Formula & Space group & Case & Theory & Remark & Result & measured \\
\hline
cubic RhGa & Pm$\bar{3}$m & with the lattice vectors of CoGa & MS-PBEl & - & density of states N(E) averaged over approximately E$_F$ ± 0.2 eV 0.276 states/eV per atom; ⟨v$_F$⟩ 6.004 10⁵ m/s & - \\
Cd3 S1 Se1 Te3 Zn2 & Cm & - & HSE06 & - & crystallographic density D$_x$ 5.473 g cm⁻³; average nearest-neighbour interatomic distance 2.592 Å; lattice constant a 14.42 Å; cell length b 4.339 Å; c 10.76 Å; conventional unit-cell parameter β 119.8 deg & - \\
monoclinic Sr$_2$Y$_2$O$_5$ & C2/m & with the lattice vectors of Sr$_2$Sc$_2$O$_5$ & r2SCAN & - & min. optical phonon freq. at Γ (imag. as negative) -122.4 cm⁻¹ & - \\
Cs2PtS2 & Immm & - & OFR2 & - & directional harmonic mean hole mass ⟨1/m$_h$*⟩⁻¹ 1.102 m_e & - \\
tetragonal GdY$_5$Ag$_4$Al$_2$ & I4/mmm & - & r2SCAN & - & ΔE$_f$ -0.4 eV/atom & - \\
LiGaS2 & I-42d & - & MACE-MPA-0 (machine-learned potential) & - & volume 21 Å^3/atom & LiGaS2 (Pna21): volume = 20.01 Å³/atom (diffraction) \\
orthorhombic Na$_2$PbI$_4$ & Cmmm & - & PBEsol+D3(BJ) & doubtful & directional harmonic mean hole mass ⟨1/m$_h$*⟩⁻¹ 1.029 m_e & - \\
trigonal ScSnIO$_6$ & P312 & (0001) in-plane biaxial strain of +1.2% & HISS & - & computed E$_{gap}$ 2.6 eV & - \\
tetragonal Zn$_3$S$_2$Te & I$\bar{4}$m2 & under uniaxial strain of -1.5% in the [001] direction & PBEsol & - & E$_{strain}$ 0.789 meV per atom; uniaxial stress (tension positive) -0.714 GPa & - \\
cubic Sn$_7$Pb & P$\bar{4}$3m & - & revTPSS & - & density of states N(E) averaged over approximately E$_F$ ± 0.4 eV 0.113 states/eV per atom; ΔE$_{mix}$ vs. Fd$\bar{3}$m Sn and Fd$\bar{3}$m Pb 15.00 meV per atom & - \\
orthorhombic Bi$_2$OS$_2$ & Ibam & sheared by +4.5% between the [100] and [001] axes & r2SCAN+D3(BJ) & - & computed E$_{gap}$ 1.6 eV & unstrained Bi2OS2 (tetragonal layered, CeOBiS2 type, P4/nmm): band gap = 0.99 eV (powder, diffuse reflectance) \\
LuScTi2O7 & C2 & - & AM05 & doubtful & directional harmonic mean hole mass ⟨1/m$_h$*⟩⁻¹ 1.753 m_e & - \\
tetragonal HfNi$_2$Si$_2$ & I4/mmm & under uniaxial strain of +2% in the [001] direction & r2SCAN & - & density of states N(E) averaged over approximately E$_F$ ± 0.2 eV 0.543 states/eV per atom; intraband plasma frequency ω$_p$ (isotropic average) 5.390 eV; Drude ħω_p (ab-plane component) 4.625 eV; free-carrier plasma energy in the c direction 6.660 eV; direction-averaged resistivity scaling figure of merit (ρ$_{0λ}$) 9.779 10⁻¹⁶ Ω m²; resistivity–mean free path product in the basal plane 12.04 10⁻¹⁶ Ω m² & - \\
2H-CuAlO$_2$ & P6$_3$/mmc & -4.5% strain along the [1$\bar{1}$00] axis, no transverse cell relaxation & r2SCAN & - & average nearest-neighbour interatomic distance 1.852 Å; shortest Al nearest-neighbour distance 1.851 Å; longest Al bond length in the first coordination shell 1.889 Å & - \\
cubic SiN$_2$ & Pa$\bar{3}$ & under uniaxial strain of -2% in the [111] direction & PBEsol & - & low-frequency dielectric constant 11 & - \\
orthorhombic Ba$_2$MgSb$_2$ & Cmc2$_1$ & - & HSE06 & - & computed minimum direct band gap 1.529 eV & - \\
tetragonal Ti$_5$MoCo$_4$ & P4/mmm & (110) in-plane biaxial strain of -0.75% & r2SCAN & without LO-TO splitting & top zone-centre optical mode 344 cm⁻¹ & - \\
monoclinic BaBiAs & P2$_1$/m & - & r2SCAN+SOC & - & ΔE$_f$ -0.9 eV/atom & - \\
tetragonal Cu$_2$HgSnS$_4$ & I$\bar{4}$2m & - & LDA & - & volume 20 Å^3/atom & - \\
monoclinic SnSiGe$_2$ & C2/m & - & PBEsol & - & ΔE$_f$ 0.1 eV/atom & - \\
tetragonal TaPt$_8$ & I4/mmm & - & PBEsol & - & min. optical phonon freq. at Γ (imag. as negative) 91.46 cm⁻¹ & - \\
Mg2C3 & C2/m & - & MS1 & - & ΔE$_f$ 0.2 eV/atom & Mg2C3 (Pnnm): formation enthalpy = 79.5 kJ/mol (298 K) \\
orthorhombic Mg$_5$Y & Cmmm & sheared by +1.2% between the [001] and [100] axes & MS-PBEl & - & density of states N(E) averaged over approximately E$_F$ ± 0.2 eV 0.565 states/eV per atom; E$_{strain}$ 0.339 meV per atom; stress in shear 0.369 GPa & - \\
hcp Au & P6$_3$/mmc & - & HSE06 & - & min. optical phonon freq. at Γ (imag. as negative) 42.11 cm⁻¹ & - \\